compound & symmetry & case & theory & result & experimental value \\
\hline
NaFeSe$_{2}$ & C2/c & - & r²SCAN & largest site-resolved magnetic moment 3.37 Bohr magnetons; magnetic polarization J 0.00 T & - \\
RbWF$_{4}$ & P4/mbm & - & r²SCAN & formation enthalpy -2.50 eV per atom & - \\
Li$_{4}$HgS$_{3}$ & C2/m & - & r²SCAN & calculated density 3.43 g/cm3; energy relative to competing phases 26 meV per atom; cohesive energy of the solid 3.12 eV per atom & - \\
Li$_{2}$LuAg & Fm-3m & - & r²SCAN & formation enthalpy 0.07 eV per atom & - \\
K$_{2}$SnAs$_{2}$S$_{6}$ & P-3 & - & GGA-PBE & cell volume per atom 26.8 Å^3/atom & volume = 25.59 Å³/atom (293 K, diffraction) \\
TlVF6 & R-3 & - & HSE & computed minimum direct band gap 3.08 eV & - \\
VW$_{2}$MoB$_{6}$ & Amm2 & - & r²SCAN & calculated density 10.56 g/cm3; energy relative to competing phases 62 meV per atom; cohesive energy of the solid 6.79 eV per atom; N(E$_{F}$) 0.38 per eV per atom & - \\
TmIn3 & Pm-3m & - & GGA-PBE & bulk modulus 55 GPa & - \\
Ca$_{3}$HgTl & I4mm & - & r²SCAN & cell volume per atom 30.6 Å^3/atom & - \\
Y$_{6}$Ni$_{2}$Zn & Immm & spin-unpolarized & r2SCAN+rVV10 & calculated density 5.42 g/cm3; cohesive energy of the solid 4.43 eV per atom; N(E$_{F}$) 0.858 per eV per atom & - \\
Lu$_{12}$Ni$_{4}$PdSn & Immm & - & r²SCAN & formation enthalpy -0.46 eV per atom & - \\
RbBaCuC4 & R3m & - & HSE & cell volume per atom 30.0 Å^3/atom & - \\
NiP & P21/c & - & GGA-PBE & calculated density 5.61 g/cm3; energy relative to competing phases 44 meV per atom; cohesive energy of the solid 4.55 eV per atom; N(E$_{F}$) 0.40 per eV per atom & - \\
NaVF$_{6}$ & R-3 & - & r2SCAN+rVV10 & calculated density 3.29 g/cm3; energy relative to competing phases 31 meV per atom; cohesive energy of the solid 4.45 eV per atom & - \\
K5Te3 & I4/m & - & r2SCAN+rVV10 & cell volume per atom 37.0 Å^3/atom & volume = 38.71 Å³/atom (diffraction) \\
NaCaBi & F-43m & - & r²SCAN & calculated density 4.31 g/cm3; energy relative to competing phases 12 meV per atom; cohesive energy of the solid 2.64 eV per atom & - \\
CeMgOs$_{2}$B$_{8}$ & Amm2 & - & r²SCAN & magnetic moment per atom 0.00 μ_B/atom & - \\
PbHfO$_{3}$ & R3c & start: r²SCAN & GW (G0W0@r2SCAN) & computed band gap 4.46 eV & PbHfO3 (perovskite, Pbam): band gap = 3.4 eV (optical measurement) \\
Ac$_{4}$O$_{5}$Te & I-4 & - & r²SCAN & magnetic moment per atom 0.00 μ_B/atom & - \\
MgAs4 & P41212 & - & r2SCAN+rVV10 & magnetic moment per atom 0.00 μ_B/atom & - \\
NaLu$_{2}$HF$_{6}$ & C2/m & - & HSE & cell volume per atom 12.7 Å^3/atom & - \\
CsBeAlAs$_{2}$ & I-4m2 & - & r2SCAN+rVV10 & calculated density 4.42 g/cm3; cohesive energy of the solid 3.53 eV per atom & - \\
Zr$_{2}$TiPb & P4$_{2}$/mmc & - & GGA-PBE & calculated density 8.37 g/cm3; energy relative to competing phases 73 meV per atom; cohesive energy of the solid 5.25 eV per atom; N(E$_{F}$) 1.56 per eV per atom & - \\
cubic Rb$_{2}$KCrF$_{6}$ & - & - & the calculation of magnetocrystalline anisotropy (cubic symmetry alone, to second order) & magnetic anisotropy constant K (r²SCAN, self-consistent) 0.00 MJ/m³; magnetocrystalline anisotropy energy per magnetic site in r2SCAN with self-consistent spin-orbit coupling 0.000 meV; magnetic anisotropy field μ₀H_K calculated self-consistently with r²SCAN 0.0 T; (BH)max upper limit (r2SCAN, self-consistent) 0 kJ/m³; κ (magnetic hardness, r2SCAN, self-consistent) 0.00 & - \\